Relaxed structures from a DFT study of Ta on La's site in LaAlO3 (R-3c)

They can include metastable forms and reference structures, such as a clean host or a free molecule. Learned potentials proposed many of the starting structures, and made any amorphous part.

A periodic cell (Al16La15O48Ta, charge -2), relaxed in DD-RSH-CAM with forces of up to 0.16 eV/Å left:
80
Lattice="-5.3688 3.0997 8.7405 -5.3688 -3.0997 -8.7405 0 -6.1993 8.7405" pbc="T T T"
Ta -5.192 -3.927 -5.811
Al -8.019 -1.557 -4.379
Al -2.768 -1.571 -4.394
O -5.224 -4.494 -3.563
O -6.789 -2.254 -3.167
O -4.005 -2.075 -3.083
Al -5.373 -3.074 -2.273
O -6.695 -4.072 -1.258
O -4.035 -3.911 -1.156
La -5.36 -6.188 -1.058
La -8.032 -1.531 -1.117
La -2.711 -1.534 -1.115
O -5.51 -1.647 -0.935
Al -5.372 -9.271 0.004
Al -8.041 -4.648 -0.008
O -5.21 -7.612 0.934
O -2.571 -2.986 0.949
O -7.845 -2.998 0.959
O -6.69 -5.405 1.068
La -5.33 -3.12 1.073
O -9.384 -0.787 1.083
O -3.972 -0.731 1.067
O -4.024 -5.236 1.184
O -6.689 -0.571 1.24
O -1.254 -0.585 1.332
Al -5.37 -6.229 2.207
Al -7.966 -1.559 2.162
Al -2.7 -1.529 2.196
O -4.029 -2.475 3.142
O -6.784 -7.003 3.169
O -9.35 -2.541 3.184
O -3.982 -6.828 3.293
La -8.027 -4.688 3.281
La -2.706 -4.663 3.276
O -6.695 -2.28 3.294
O -1.358 -2.328 3.304
La -5.346 0.025 3.294
O -5.521 -4.687 3.373
O -8.38 -0.119 3.371
O -2.898 -0.072 3.407
Al -5.358 -3.087 4.369
La -5.382 -6.232 5.407
O -7.947 -6.092 5.363
O -2.492 -6.107 5.359
O -4.012 -3.868 5.446
O -5.203 -1.472 5.359
La -2.664 -1.517 5.436
O -6.738 0.725 5.412
O -9.405 -3.845 5.503
La -8.063 -1.537 5.456
O -6.713 -3.696 5.58
O -1.33 -3.684 5.63
O -4.055 0.946 5.581
Al -8.057 -4.644 6.569
Al -2.695 -4.645 6.566
Al -5.376 -0.008 6.554
O -9.415 -5.588 7.54
O -4.061 -5.586 7.49
O -6.714 -0.947 7.523
La -5.36 -3.106 7.646
O -6.728 -5.433 7.66
O -1.385 -5.433 7.709
O -4.008 -0.757 7.651
O -5.549 1.492 7.734
O -8.181 -3.191 7.782
O -2.848 -3.189 7.782
Al -5.36 -6.182 8.735
Al -8.047 -1.546 8.729
O -5.199 -4.547 9.704
La -5.364 -0.017 9.812
La -8.084 -4.642 9.867
La -2.65 -4.639 9.882
O -6.716 -2.319 9.855
O -3.995 -2.157 9.984
Al -5.372 -3.107 10.931
O -6.734 -4.089 11.884
O -4.058 -3.878 12.041
O -5.535 -1.663 12.186
Al -5.381 -0.072 13.171
La -5.381 -3.141 14.217

A periodic cell (Al16La15O48Ta, charge +2), relaxed in HSE06:
80
Lattice="-5.3688 3.0997 8.7405 -5.3688 -3.0997 -8.7405 0 -6.1993 8.7405" pbc="T T T"
Ta -5.369 -3.1 -6.044
O -5.124 -4.704 -3.13
O -6.875 -2.502 -3.129
O -4.094 -2.085 -3.124
Al -5.366 -3.101 -2.174
La -5.346 -6.149 -1.114
La -8.019 -1.591 -1.113
La -2.735 -1.56 -1.112
O -6.596 -4.055 -1.008
O -3.93 -3.689 -1.004
O -5.578 -1.569 -0.997
Al -8.042 -4.667 0.012
Al -2.673 -4.636 0.011
Al -5.385 -0.002 0.012
O -4.108 -5.28 1.099
O -7.883 -3.094 1.09
La -5.367 -3.104 1.093
O -4.106 -0.919 1.097
O -5.061 -7.882 1.185
O -6.794 -5.691 1.172
O -2.405 -3.039 1.171
O -9.662 -0.971 1.184
O -6.896 -0.566 1.178
O -1.377 -0.44 1.188
Al -5.302 -6.203 2.205
Al -8.084 -1.607 2.205
Al -2.714 -1.496 2.205
O -6.363 -7.648 3.239
O -0.93 -1.688 3.236
O -8.808 0.029 3.241
O -3.907 -6.699 3.335
O -5.614 -4.696 3.305
La -2.681 -4.667 3.303
La -8.063 -4.647 3.301
O -9.214 -2.57 3.329
O -3.869 -2.523 3.297
O -6.622 -2.098 3.3
La -5.356 0.01 3.304
O -2.981 -0.044 3.34
Al -2.77 -7.715 4.402
Al -5.366 -3.101 4.39
Al -10.663 -3.041 4.4
Al -2.669 1.455 4.402
O -7.788 -6.21 5.344
O -6.856 0.551 5.348
O -1.459 -3.636 5.352
La -5.349 -6.216 5.499
O -2.446 -6.182 5.482
O -9.497 -4.082 5.485
O -4.129 -4.048 5.477
O -6.804 -3.696 5.479
La -8.074 -1.567 5.497
O -5.163 -1.552 5.471
La -2.685 -1.529 5.497
O -4.154 0.972 5.49
Al -8.039 -4.671 6.537
Al -2.672 -4.629 6.538
Al -5.392 -0.004 6.538
O -9.269 -5.654 7.624
O -6.624 -5.294 7.636
O -1.208 -5.202 7.63
La -5.366 -3.098 7.598
O -2.845 -3.099 7.642
O -6.636 -0.924 7.634
O -5.63 1.547 7.635
O -3.93 -5.58 7.654
O -8.231 -3.113 7.66
O -3.944 -0.621 7.656
La -7.968 -4.594 9.786
O -5.23 -4.643 9.813
La -2.778 -4.607 9.786
O -6.775 -2.446 9.819
O -4.094 -2.207 9.822
La -5.36 -0.107 9.788
Al -5.367 -3.101 10.914
O -6.66 -4.078 11.982
O -3.881 -3.737 11.985
O -5.567 -1.5 11.988
La -5.366 -3.101 14.162
Al -5.366 -3.101 17.336

A periodic cell (Al16La15O48Ta, charge +2), relaxed in DD-RSH-CAM:
80
Lattice="-5.3688 3.0997 8.7405 -5.3688 -3.0997 -8.7405 0 -6.1993 8.7405" pbc="T T T"
Ta -5.367 -3.094 -6.057
O -5.128 -4.702 -3.126
O -6.878 -2.5 -3.123
O -4.09 -2.085 -3.118
Al -5.367 -3.096 -2.174
La -5.349 -6.143 -1.114
La -8.018 -1.587 -1.113
La -2.737 -1.554 -1.111
O -6.6 -4.045 -1.001
O -3.934 -3.69 -1
O -5.573 -1.56 -0.998
Al -8.046 -4.663 0.009
Al -2.675 -4.633 0.01
Al -5.385 0.003 0.01
O -4.103 -5.281 1.1
O -7.891 -3.098 1.096
La -5.369 -3.097 1.092
O -4.105 -0.91 1.098
O -5.058 -7.885 1.183
O -6.786 -5.69 1.176
O -2.413 -3.031 1.175
O -9.665 -0.972 1.184
O -6.899 -0.573 1.176
O -1.374 -0.435 1.185
Al -5.294 -6.195 2.206
Al -8.087 -1.611 2.203
Al -2.719 -1.486 2.206
O -6.359 -7.656 3.234
O -0.928 -1.675 3.23
O -8.817 0.038 3.234
O -3.909 -6.689 3.34
O -5.608 -4.689 3.304
La -2.679 -4.662 3.304
La -8.064 -4.644 3.303
O -9.215 -2.56 3.335
O -3.871 -2.512 3.301
O -6.628 -2.097 3.301
La -5.358 0.015 3.303
O -2.983 -0.04 3.341
Al -2.777 -7.706 4.403
Al -5.368 -3.097 4.393
Al -10.658 -3.036 4.403
Al -2.673 1.451 4.407
O -7.792 -6.214 5.344
O -1.455 -3.634 5.348
O -6.857 0.562 5.346
La -5.352 -6.215 5.496
O -2.455 -6.176 5.484
O -9.492 -4.077 5.484
O -4.127 -4.038 5.477
O -6.801 -3.701 5.479
La -8.071 -1.562 5.494
O -5.174 -1.549 5.474
La -2.688 -1.527 5.499
O -4.156 0.967 5.487
Al -8.04 -4.665 6.538
Al -2.674 -4.626 6.539
Al -5.393 0 6.539
O -9.274 -5.647 7.623
O -6.629 -5.291 7.638
O -1.208 -5.201 7.626
La -5.367 -3.091 7.596
O -2.838 -3.095 7.642
O -6.641 -0.909 7.637
O -5.625 1.555 7.63
O -3.936 -5.568 7.655
O -8.227 -3.107 7.659
O -3.948 -0.62 7.657
La -7.967 -4.595 9.787
O -5.239 -4.642 9.815
La -2.777 -4.604 9.789
O -6.773 -2.438 9.816
O -4.092 -2.211 9.819
La -5.365 -0.105 9.788
Al -5.368 -3.097 10.909
O -6.664 -4.066 11.982
O -3.885 -3.736 11.985
O -5.561 -1.495 11.985
La -5.37 -3.098 14.159
Al -5.368 -3.096 17.33

A periodic cell (Al16La15O48Ta, charge +1, atomic moments summing to 0.8 μB), relaxed in r2SCAN:
80
Lattice="-5.3688 3.0997 8.7405 -5.3688 -3.0997 -8.7405 0 -6.1993 8.7405" pbc="T T T"
Al -5.367 -3.14 -8.672
Ta -5.205 -2.364 -5.149
Al -5.363 -6.169 -4.397
O -6.563 -2.511 -3.585
O -4.075 -2.285 -3.351
O -5.197 -4.725 -3.195
Al -5.367 -3.116 -2.181
La -5.352 -6.18 -1.153
O -6.754 -3.861 -1.182
O -5.539 -1.48 -1.2
La -8.096 -1.576 -1.057
La -2.651 -1.545 -1.057
O -4.041 -3.716 -1.009
O -6.691 -5.625 0.946
O -9.375 -1.024 0.895
O -1.399 -0.909 0.95
O -4.021 -5.533 1.048
O -4.053 -0.915 0.989
La -5.356 -3.044 1.082
O -7.833 -3.177 1.178
O -2.653 -3.218 1.221
O -6.742 -0.692 1.16
O -5.263 -8.007 1.513
Al -5.378 -6.112 2.139
Al -8.129 -1.542 2.189
Al -2.642 -1.539 2.187
O -5.484 -4.524 3.115
O -2.762 0.104 3.114
O -9.348 -2.487 3.24
O -8.53 0.103 3.196
O -6.62 -6.988 3.33
La -8.077 -4.608 3.268
La -2.65 -4.597 3.276
O -4.047 -2.256 3.292
La -5.299 -0.007 3.258
O -4.077 -6.846 3.427
O -1.391 -2.286 3.368
O -6.733 -2.089 3.402
Al -5.371 -3.068 4.367
Al -2.696 1.541 4.365
O -3.999 -4.019 5.329
O -6.706 0.579 5.303
O -9.392 -4.04 5.388
O -6.707 -3.905 5.425
La -8.056 -1.571 5.44
La -2.658 -1.577 5.414
O -1.315 -3.869 5.495
O -3.945 0.686 5.456
O -7.938 -6.319 5.616
O -2.505 -6.276 5.582
La -5.388 -6.081 5.571
O -5.248 -1.648 5.611
Al -8.05 -4.637 6.576
Al -2.662 -4.634 6.572
Al -5.358 -0.005 6.556
O -5.46 1.677 7.445
O -8.131 -2.988 7.507
O -2.834 -3.012 7.533
O -4.015 -5.432 7.637
O -6.691 -5.254 7.745
La -5.355 -3.04 7.68
O -6.732 -0.704 7.664
O -9.402 -5.331 7.755
O -1.31 -5.225 7.822
O -4.062 -0.621 7.802
Al -8.053 -1.547 8.731
Al -2.685 -1.546 8.73
Al -5.378 -6.179 8.753
O -6.702 -2.459 9.729
La -8.041 -4.659 9.814
La -2.679 -4.671 9.821
O -5.211 -4.701 9.924
O -3.996 -2.314 9.868
La -5.396 0.021 9.879
Al -5.357 -3.103 10.924
O -6.736 -3.934 11.971
O -5.516 -1.535 11.959
O -4.002 -3.737 12.136
Al -7.968 -4.624 13.143
La -5.333 -3.062 14.214
